Computed values

rock-salt PbSe [Fm-3m], Pb 4f7/2 core level by HSE06 → binding energy from the valence band top 136.01 eV
copper(I) azide [I41/amd] by r2SCAN+rVV10 (remark: has imaginary modes; without LO-TO splitting) → highest zone-center phonon 2139 cm⁻¹
Cd4 Mg1 Se5 [I-4], 300 K by r2SCAN+rVV10 → lattice thermal conductivity within one 100 nm grain (a) 1.8 W/(m K), lattice thermal conductivity within one 100 nm grain (b) 1.8 W/(m K), lattice thermal conductivity within one 100 nm grain (c) 1.7 W/(m K)
Ba4 Cu3 O9 Sn1 [Pm-3n] by r2SCAN → rms displacement along one axis at 298 K (Ba) 0.076 Å, rms displacement along one axis at 298 K (Cu) 0.070 Å, rms displacement along one axis at 298 K (Sn) 0.056 Å, rms displacement along one axis at 298 K (O) 0.090 Å
C6H3CsN2O6 [P-1], CB electrons by r2SCAN with spin–orbit coupling → Seebeck coefficient at 600 K (doping 1e+18 per cm³) -718 μV/K, Seebeck coefficient at 600 K (doping 1e+19 per cm³) -519 μV/K, Seebeck coefficient at 600 K (doping 1e+20 per cm³) -320 μV/K, Seebeck coefficient at 600 K (doping 1e+21 per cm³) -113 μV/K
tetragonal thallium monoselenide by r2SCAN+rVV10 → mean on site force constant (Tl) 65 N/m, mean on site force constant (Se) 74 N/m
Ho1 Na1 Ni1 O6 W1 [P21] by r2SCAN+U → highest phonon frequency 887 cm-1, highest longitudinal phonon frequency at gamma 886 cm-1, mean phonon frequency 348 cm-1, Debye temperature of the mean phonon frequency 667 K, widest phonon gap 12 cm-1, zero point energy 64.7 meV/atom
YCrWO6 [Pna21] by r2SCAN+U → highest phonon frequency 888 cm-1, mean phonon frequency 392 cm-1, Debye temperature of the mean phonon frequency 752 K, widest phonon gap 41 cm-1, zero point energy 72.9 meV/atom, isochoric specific heat at 298 K 0.392 J/(g K)
Mg1 O10 V4 Zn1 [Amm2], 600 K by r2SCAN+U → frequency below which heat is carried in 100 nm grains (50%) 92 cm-1, frequency below which heat is carried in 100 nm grains (90%) 631 cm-1
Ba1 P1 [P-62m] by r2SCAN → refractive indices for light polarised (across c) 2.540, refractive indices for light polarised (along c) 2.919
Cu2GaAlTe4 [I-4] by r2SCAN+rVV10 → mean on site force constant (Cu) 71 N/m, mean on site force constant (Ga) 126 N/m, mean on site force constant (Al) 136 N/m, mean on site force constant (Te) 135 N/m
Na2S4O6·2H2O [C2] by r2SCAN → strongest infrared line 3724 cm-1, strongest infrared line's intensity 1110 km/mol, total infrared intensity 8046 km/mol, highest polar longitudinal frequency 3737 cm-1
Bi1 Cu3 Se4 [I-42m] by r2SCAN → nearest neighbours (Cu–Se) 2.39 Å, nearest neighbours (Bi–Se) 2.75 Å
Ca2 La1 Nb1 O6 [R3], 600 K by r2SCAN → lattice thermal conductivity within one 100 nm grain (a) 1.7 W/(m K), lattice thermal conductivity within one 100 nm grain (b) 1.7 W/(m K), lattice thermal conductivity within one 100 nm grain (c) 1.4 W/(m K)
Cl2 Hg1 O2 Pb2 [C2/m], hole-type charge carriers by r2SCAN with spin–orbit coupling → highest power factor over relaxation time (with a coefficient of at least 100 microvolt per K, 300 K) 4.8 ×10¹⁰ W/(m K² s)
NaSr2IO6 [P21/c] by r2SCAN → vibrational free energy (50 K) 62 meV/atom, vibrational free energy (100 K) 60 meV/atom, vibrational free energy (200 K) 49 meV/atom, vibrational free energy (298 K) 30 meV/atom, vibrational free energy (600 K) -65 meV/atom, vibrational free energy (1000 K) -246 meV/atom
Ba4 Mn3 O12 Ti1 [R-3m] by r2SCAN+U → highest phonon frequency 747 cm-1, mean phonon frequency 332 cm-1, Debye temperature of the mean phonon frequency 637 K, widest phonon gap 24 cm-1, zero point energy 61.7 meV/atom, isochoric specific heat at 298 K 0.413 J/(g K)
B3 La1 Ni1 O7 [Cmme], 300 K by r2SCAN+U → frequency below which heat is carried in 100 nm grains (50%) 161 cm-1, frequency below which heat is carried in 100 nm grains (90%) 552 cm-1
Cu1 Sc1 Se2 [C2/m], 300 K by r2SCAN → lattice thermal conductivity within one 100 nm grain (a) 1.6 W/(m K), lattice thermal conductivity within one 100 nm grain (b) 2.6 W/(m K), lattice thermal conductivity within one 100 nm grain (c) 1.8 W/(m K)
As4 Cd1 Ga4 S1 [R3m], 600 K by r2SCAN → lattice thermal conductivity within one 100 nm grain (a) 5.5 W/(m K), lattice thermal conductivity within one 100 nm grain (b) 5.5 W/(m K), lattice thermal conductivity within one 100 nm grain (c) 1.9 W/(m K)
Cr3 Cu1 O8 [C2/m], 300 K by r2SCAN+U → median free path (heat carriers) 9.7 nm, median speed (heat carriers) 3.0 km/s, median lifetime (heat carriers) 3.1 ps
aluminum monotelluride [P63/mmc], 300 K by r2SCAN+rVV10 → frequency below which heat is carried in 100 nm grains (50%) 66 cm-1, frequency below which heat is carried in 100 nm grains (90%) 93 cm-1
Cu3AsS4 [Pmn21], holes by r2SCAN with spin–orbit coupling (remark: The undoped crystal's own electrons and holes change the coefficient by 10 μV/K or more up to 10¹⁸ per cm³ at 300 K, up to 10²⁰ at 600 K and up to 10²⁰ at 900 K, and the second set's often at heavier doping and lower temperature too. Those values, of which some even have their sign reversed, hang on the gap, and on giving electrons and holes the same relaxation time. r2SCAN usually makes a gap too narrow. HSE06 gives these bands a gap of 0.94 eV) → Seebeck coefficient at 600 K (doping 1e+18 per cm³) -84 μV/K, Seebeck coefficient at 600 K (doping 1e+19 per cm³) 53 μV/K, Seebeck coefficient at 600 K (doping 1e+20 per cm³) 254 μV/K, Seebeck coefficient at 600 K (doping 1e+21 per cm³) 114 μV/K
NiAs-type NiBi [P63/mmc] by r2SCAN → highest mode slope 5.1 cm-1/GPa, highest mode Gruneisen parameter 2.49, least Gruneisen parameter of modes from 50 cm-1 2.0, bulk modulus 101 GPa
barium carbonate [Pmmn], CB electrons by r2SCAN with spin–orbit coupling → Seebeck coefficient at 300 K (doping 1e+18 per cm³) -755 μV/K, Seebeck coefficient at 300 K (doping 1e+19 per cm³) -557 μV/K, Seebeck coefficient at 300 K (doping 1e+20 per cm³) -361 μV/K, Seebeck coefficient at 300 K (doping 1e+21 per cm³) -180 μV/K
fluorite-type PtIn2 by r2SCAN → electron phonon coupling lambda 0.34, three lowest branches share of lambda 49 %, superconducting temperature 0.00 K, superconducting temperature anisotropic 0.00 K, Sommerfeld coefficient with phonon enhancement 3.5 mJ/(K² mol of formula units), states of both spins at Fermi level 0.37 per eV per atom
Fe2 O7 Sr3 [I4/mmm] by r2SCAN → magnetic moment 0.00 μB per atom
Fe1 Ga1 Ir1 O6 [P-31c] by r2SCAN+U → rms displacement at 298 K (Fe, c) 0.071 Å, rms displacement at 298 K (Fe, perpendicular to c) 0.069 Å, rms displacement at 298 K (Ga, c) 0.081 Å, rms displacement at 298 K (Ga, perpendicular to c) 0.059 Å, rms displacement at 298 K (Ir, c) 0.059 Å, rms displacement at 298 K (Ir, perpendicular to c) 0.048 Å
Ag2 Be1 Ge1 Se4 [I-4], hole-type charge carriers by r2SCAN with spin–orbit coupling (remark: The undoped crystal's own electrons and holes change the coefficient by 10 μV/K or more up to 10¹⁸ per cm³ at 900 K, and the second set's often at heavier doping and lower temperature too. Those values hang on the gap, and on giving electrons and holes the same relaxation time. r2SCAN usually makes a gap too narrow. HSE06 gives these bands a gap of 1.63 eV) → highest power factor over relaxation time (300 K) 22 ×10¹⁰ W/(m K² s), highest power factor over relaxation time (600 K) 44 ×10¹⁰ W/(m K² s), highest power factor over relaxation time (900 K) 55 ×10¹⁰ W/(m K² s)
inverse perovskite Sc3InC by HSE06 with spin–orbit coupling → undoped carriers of each sign (300 K) 8.4e+19 per cm³, undoped carriers of each sign (600 K) 1.2e+20 per cm³, undoped carriers of each sign (900 K) 1.8e+20 per cm³
KSH [P21/m] by r2SCAN → rms displacement at 298 K (K, a) 0.177 Å, rms displacement at 298 K (K, b) 0.181 Å, rms displacement at 298 K (K, c) 0.173 Å, rms displacement at 298 K (H, a) 0.253 Å, rms displacement at 298 K (H, b) 0.316 Å, rms displacement at 298 K (H, c) 0.275 Å
F6 K1 Mo1 Tl2 [Fm-3m] by r2SCAN+U → volume 18.6 Å³ per atom; vs experiment: volume 18.09 Å³/atom (diffraction)